Task: estimate the vdW-DF-cx result for Ru2AgCu5 intermetallic (P3m1).
Answer: density of states N(E) averaged over approximately EF ± 0.2 eV 0.809 states/eV per atom

Task: estimate the hybrid DFT (HSE06) result for RbBrF2 (R-3m) (on the lattice of CsBrF2).
Answer: theoretical lowest direct bandgap 4.782 eV, VRH shear modulus G 2.61 GPa, Young's modulus (Voigt–Reuss–Hill average) 6.78 GPa, elastic stiffness c11 9.58 GPa, elastic stiffness c12 2.24 GPa and elastic stiffness c13 3.34 GPa

As measured, C12H12F12 (P-1) has a volume of 10.16 Å³/atom (293 K, diffraction).
Q: What does rVV10 give for C12H12F12 (P-1)?
A: The V/N is 9.2 Å³/atom.

Q: What does DFT-PBEsol give for PuRu2 intermetallic (Fd-3m)?
A: The density of states N(E) averaged over approximately EF ± 0.2 eV is 2.484 states/eV per atom, the spin polarization P close to the Fermi level is 56.85 % and the maximum atom-resolved spin moment is 4.577 μ_B.

Q: What does hybrid DFT (HSE06) give for Pb7SnS6Se2 (P2/m) (+3% biaxial strain in the (100) plane, other dimensions held)?
A: The theoretical lowest direct bandgap is 0.746 eV, the total energy per atom referenced to zero strain is 18.78 meV atom⁻¹ and the direction-averaged in-plane stress σip (positive for tension) is 3.485 GPa.

Q: What does MS1 give for HgB4O7 (Cmcm)?
A: The me* is 0.78 m_e.

Q: What does hybrid DFT (HSE06) give for GeSiO3 (Pm-3m)?
A: The theoretical lowest direct bandgap is 3.514 eV and the median of the optical transition energies is 7.749 eV.

Task: estimate the HISS result for the tantalum molybdenum boride TaMo2B2 (P4/mbm) (+1.6% biaxial strain in the (001) plane).
Answer: V/N 11.8 Å³/atom

Task: estimate the DFT-PBEsol result for TaCoNiAl intermetallic (F-43m).
Answer: formation energy from the elements -0.44 eV atom⁻¹

Task: estimate the AM05 result for MoPt2Co (Cmcm) (remark: doubtful: it includes the strain energy of another functional's geometry).
Answer: formation energy from the elements -0.22 eV atom⁻¹

Task: estimate the PET-MAD-S 1.6+D3(BJ) (machine-learned potential) result for MgZnSe2 (P3m1) (+4.5% uniaxial strain along [0001], other dimensions held).
Answer: total energy per atom referenced to zero strain 15.06 meV atom⁻¹ and σ_uniaxial (tensile > 0) 4.316 GPa

Q: What does DFT-PBEsol give for the iron cobalt aluminum silicide Fe2Co2Al3Si (P4/mmm) (P4/mmm order with 8% unlike pairs)?
A: The density of states N(E) averaged over approximately EF ± 0.4 eV is 0.745 states/eV per atom, the spin polarization P close to the Fermi level is -21.20 % and the maximum atom-resolved spin moment is 0.465 μ_B.